Calculations on a (010) slab of orthorhombic IrWO5 (Amm2, #38) (d_slab = 3.9 Å) with PET-OMat-S (machine-learned potential) yield a γ_surf of 0.52 J/m^2.
Calculations on an isolated sheet of monoclinic ordered MoS0.25Se1.75 (Cm, #8) (2 layers thick) with PBEsol (remark: doubtful) yield an EA of 3.96 eV.
With LDA, we obtain for neutral Si_Ir in tetragonal YIr2Si2 (I4/mmm, #139) (periodic cell with 25 atoms) an electronic density of states near the Fermi level (within about 0.4 eV) of 0.348 states/eV per atom.
Calculations on tetragonal ordered ZnTe0.5Se0.5 (P-4m2, #115) with PET-OMAD-S+D3(BJ) (machine-learned potential) yield a formation energy referenced to the F-43m phases of ZnSe and ZnTe of 21.58 meV/atom.
With vdW-DF, we obtain for a (100) slab of monoclinic CoNi6 (C2/m, #12) (d_slab = 14.9 Å) (remark: doubtful: it includes the strain energy of another functional's geometry) a γ_surf of 2.31 J/m^2.
Calculations on the (11-20) surface of In2PSb (R3m) (4.4 Å film) with PBE (remark: doubtful: it includes the strain energy of another functional's geometry) yield a γ_surf of 0.29 J/m^2.
Calculations on Al5AsSb4 (Cm) with PET-OMAD-S (machine-learned potential) yield a ΔH_f of -0.17 eV atom⁻¹.
With r2SCAN, we obtain for rhombohedral ordered Na0.5Li0.5NbO3 (R3, #146) a calculated band gap E_g of 3.73 eV.
With r2SCAN, we obtain for an isolated sheet of monoclinic TaMoSe4 (Cm, #8) (2 layers thick) an electronic density of states near the Fermi level (within about 0.2 eV) of 0.546 states/eV per atom.
Calculations on a (11-20) slab of rhombohedral yttrium orthoaluminate (R-3c, #167) (d_slab = 5.3 Å) with PBE yield a calculated band gap E_g of 3.93 eV.
Calculations on Sb_Mo (site 1 of 2) in trigonal TiMoN2 (P3m1, #156) (1/8 substitution) with PBEsol yield a lattice parameter a of 2.880 angstrom, a cell length c of 11.03 angstrom, a mean dopant–neighbour distance over the 6 closest atoms of 2.293 angstrom and a change in average atomic volume of 2.495 %.
With LDA, we obtain for orthorhombic ordered In0.25Al0.75As0.25P0.25Sb0.5 (Pmm2, #25) a formation energy referenced to the Pmm2 phases of InAl3As2Sb2 and InAl3P2Sb2 of 0.663 meV/atom, a hole eff. mass (directional harmonic avg.) of 0.176 m_e and a largest normal-mode wavenumber at the simulation cell's Brillouin-zone center of 393.1 1/cm.
Calculations on a neutral N vacancy (site 2 of 4) in ScAl5N6 (R3) (24-atom cell, from the pure elements) with PBE (remark: doubtful: it includes the strain energy of another functional's geometry) yield a formation enthalpy of 4.65 eV.
Calculations on a sheet of ZrVS4 with BLYP yield a calculated band gap E_g of 0.00 eV.
With LDA, we obtain for CdMgZn4Se6 (P3m1) an electron effective mass m* of 0.10 m_e.
With PBEsol, we obtain for the (100) surface of CoPdGe (P4/nmm) (3.6 Å film) a magnetic moment per atom of 0.46 μB per atom.
Calculations on Si2GeO6 (C222) with MACE-MPA-0 (machine-learned potential) yield a ΔH_f of -2.55 eV atom⁻¹.
With vdW-DF-cx, we obtain for Al7P3SbAs3 (P1) (remark: doubtful: it includes the strain energy of another functional's geometry) a ΔH_f of -0.47 eV atom⁻¹.
With PBEsol, we obtain for a (11-20) slab of rhombohedral ordered Ga0.6Al0.4As0.6Sb0.4 (R3m, #160) (d_slab = 8.3 Å) an ionization energy of 4.91 eV.
Calculations on neutral F_i in orthorhombic ordered W0.25Mo0.75SeTe (Imm2, #44) (periodic cell with 24 atoms) with r²SCAN+rVV10 (remark: doubtful: the moment doesn't fit the electron count, so bands are partly filled on this k-mesh) yield a M_tot per cell of 0.556 μB and a max. atomic spin moment m_s of 0.352 μB.
With PBEsol, we obtain for the (010) surface of IrAl3 (C2/m) (8.7 Å film) a work function φ of 4.40 eV.
Calculations on In2AsSb (P3m1) with PET-OMAD-S+D3(BJ) (machine-learned potential) yield an atomic volume of 30.3 Å^3/atom.
Experimentally, InSb (F-43m) has a shear modulus of 22.1 GPa (isotropic average of measured elastic constants), a Young's modulus of 61.9 GPa (zincblende, isotropic polycrystal average), a C11 of 67.2 GPa (ZnS type, single crystal, adiabatic), a C12 of 36.5 GPa (cubic), a C44 of 31.1 GPa (cubic) and a Poisson's ratio of 0.27 (sphalerite). Calculations on zinc-blende indium(III) antimonide (F-43m, #216) with revPBE+D3(BJ) (remark: doubtful) yield a G_H of 15.36 GPa, a VRH Young's modulus of 41.35 GPa, a single-crystal elastic constant C11 of 59.43 GPa, a single-crystal elastic constant C12 of 37.57 GPa, a single-crystal elastic constant C44 of 19.29 GPa and a Voigt-Reuss-Hill Poisson ratio ν_VRH of 0.346.
Calculations on triclinic Al2B2P3Sb (P1, #1) with PBEsol yield an electronic density of states near the Fermi level (within about 0.4 eV) of 0.181 states/eV per atom.
With PBEsol, we obtain for Bi_Sn in a sheet of SnPtSe4 (x_Bi = 16.7%) a thickness d from the bottommost to the topmost atom of 3.094 angstrom, a mean dopant–neighbour distance over the 6 closest atoms of 2.824 angstrom and a change in the in-plane area per atom of 0.639 %.
Calculations on tetragonal ordered Ta0.5Nb0.5C (P4/mmm, #123) with BLYP yield a bulk modulus K of 287 GPa.
With rVV10, we obtain for the (11-20) surface of MgS2 (R-3m) (7.9 Å film) an EA of 4.15 eV.
As measured, bulk Zr0.5Ti0.5O2 (alloy, Pbcn) has a band gap of 3.65 eV (diffuse reflectance at room temperature). Calculations on a (100) slab of monoclinic ordered Zr0.5Ti0.5O2 (C2/m, #12) (d_slab = 12.1 Å) with PBEsol yield a calculated band gap E_g of 3.06 eV.
With PBEsol, we obtain for a (010) slab of monoclinic InGaAlP3 (Cm, #8) (d_slab = 7.9 Å) an ionization energy of 5.47 eV.
Measurements on ThAl3 (P63/mmc) find a formation enthalpy of -26.7 kcal/mol (298 K). Calculations on hexagonal ThAl3 (P6_3/mmc, #194) with r2SCAN yield a ΔH_f of -0.44 eV atom⁻¹.
Calculations on orthorhombic TaW (Cmmm, #65) with PBEsol yield an electronic density of states near the Fermi level (within about 0.2 eV) of 0.753 states/eV per atom and an average band velocity magnitude at E_F of 6.365 10⁵ m/s.
Calculations on Pb_Ga (site 3 of 4) in trigonal Ga2AlP3 (P3m1, #156) (1/12 substitution) with PBE+rVV10L (remark: doubtful) yield a M_tot per cell of 0.250 μB and a max. atomic spin moment m_s of 0.032 μB.